Computed values

r²SCAN gives TaVSn (Imma) (on the lattice of TaVAl) a density of states within about 0.2 eV of the Fermi level of 0.639 states/eV per atom, a Drude plasma energy (mean over directions) of 3.263 eV and a resistivity times mean free path, ρλ (mean over directions) of 15.77 10⁻¹⁶ Ω m².
WC gives orthorhombic PdV5 (Cmmm) (P = 4.5 GPa) a density of states within about 0.2 eV of the Fermi level of 0.895 states/eV per atom.
GGA-PBEsol gives orthorhombic C4NbTaV2 (Pmmm) a density of states within about 0.2 eV of the Fermi level of 0.501 states/eV per atom, a shear modulus (Hill average) of 218.8 GPa, a Young's modulus (Hill average) of 534.5 GPa, a Poisson's ratio (Hill average) of 0.222, a longitudinal speed of sound in a polycrystal of 8.342 km/s and a transverse speed of sound in a polycrystal of 4.989 km/s.
r²SCAN predicts that Au2HgGeTe4 (I-42m) (on the lattice of Au2HgSiTe4) has a density of states within about 0.2 eV of the Fermi level of 0.097 states/eV per atom.
PBEsol+SOC predicts that trigonal Cd2Sb2Yb (P-3m1) has a density of states within about 0.2 eV of the Fermi level of 0.053 states/eV per atom.
GGA-PBEsol gives WC-type MoN (P-6m2) (+2.25% shear strain between [1-100] and [11-20]) a density of states within about 0.2 eV of the Fermi level of 0.533 states/eV per atom, a mean Fermi velocity of 6.397 10⁵ m/s, an energy relative to the unstrained cell of 3.640 meV/atom and a shear stress of 5.253 GPa.
rev-vdW-DF2 predicts that tetragonal BaPdSi2Sn (I4mm) (constrained to the BaPdGeSi2 lattice) has a density of states within about 0.2 eV of the Fermi level of 0.333 states/eV per atom.
LDA+SOC predicts that tetragonal AgIn2Pt (P4/mmm) has a density of states within about 0.2 eV of the Fermi level of 0.309 states/eV per atom.
HSE predicts that tetragonal CuNiRu (I4mm) has a density of states within about 0.2 eV of the Fermi level of 0.757 states/eV per atom and a mean Fermi velocity of 4.132 10⁵ m/s.
vdW-DF2 gives tetragonal CuF2O2Pb2 (I4/mmm) (constrained to the Ba2CuO2F2 lattice) a density of states within about 0.2 eV of the Fermi level of 0.133 states/eV per atom.
rev-vdW-DF2 gives trigonal In3SSeTe (P3m1) (remark: doubtful) a density of states within about 0.2 eV of the Fermi level of 0.423 states/eV per atom.
PBEsol+D3(BJ)-ATM predicts that L10 IrV (P4/mmm) ([110], [001] shear strain component = +3.6%) has a density of states within about 0.2 eV of the Fermi level of 1.051 states/eV per atom, a mean Fermi velocity of 4.594 10⁵ m/s, an energy relative to the unstrained cell of 9.609 meV/atom and a shear stress of 6.460 GPa.
HSE predicts that tetragonal PtRh3 (P4/mmm) (constrained to the PtAu3 lattice) has a density of states within about 0.2 eV of the Fermi level of 1.159 states/eV per atom and a mean Fermi velocity of 4.487 10⁵ m/s.
As measured, unstrained CrPt3 (Pm-3m) has an ordered moment of 2.88 μB (for Cr, polarized neutron diffraction). HSE predicts that Cu3Au-type CrPt3 (+0.75% (001) biaxial strain) has a density of states within about 0.2 eV of the Fermi level of 0.795 states/eV per atom, a spin polarisation near the Fermi level of 34.60 %, a largest spin moment on one atom of 3.460 μB, an energy relative to the unstrained cell of -2.902 meV/atom and a mean in-plane stress, positive in tension of 0.197 GPa.
LAK predicts that hexagonal CuIrMg4Sn2 (P-6m2) has a density of states within about 0.2 eV of the Fermi level of 0.228 states/eV per atom.
HSE gives cubic AlPtTi6 (Pm-3) a density of states within about 0.2 eV of the Fermi level of 0.712 states/eV per atom, a shear modulus (Hill average) of 57.42 GPa, a Young's modulus (Hill average) of 152.5 GPa, an elastic constant C11 of 241.6 GPa, an elastic constant C12 of 100.5 GPa and an elastic constant C44 of 50.02 GPa.
optB88-vdW predicts that trigonal C4NbSi2Ta (P3m1) has a density of states within about 0.2 eV of the Fermi level of 0.383 states/eV per atom.
HSE predicts that HfCu3S4 (I-42m) (on the lattice of TiCu3S4) has a density of states within about 0.2 eV of the Fermi level of 0.939 states/eV per atom.
BLYP gives tetragonal RuTa2 (I4/mmm) a density of states within about 0.2 eV of the Fermi level of 0.953 states/eV per atom, a mean Fermi velocity of 3.690 10⁵ m/s, a Drude plasma energy (mean over directions) of 5.428 eV, a Drude plasma energy (in the basal plane) of 5.810 eV, a Drude plasma energy (along c) of 4.568 eV and a resistivity times mean free path, ρλ (mean over directions) of 8.357 10⁻¹⁶ Ω m².
r²SCAN gives cubic Nb3Pd (Pm-3n) a density of states within about 0.2 eV of the Fermi level of 1.116 states/eV per atom.
rev-vdW-DF2 predicts that Zr2N (P-31m) (on the lattice of Zr2O) has a density of states within about 0.2 eV of the Fermi level of 0.896 states/eV per atom.
r2SCAN-L gives VNbSiGe (Pmm2) a density of states within about 0.2 eV of the Fermi level of 0.543 states/eV per atom and a mean Fermi velocity of 4.221 10⁵ m/s.
optB88-vdW predicts that Sn3HgS4 (Cmmm) has a density of states within about 0.2 eV of the Fermi level of 0.186 states/eV per atom.
LDA predicts that tetragonal CdHf5 (P4/mmm) has a density of states within about 0.2 eV of the Fermi level of 1.193 states/eV per atom.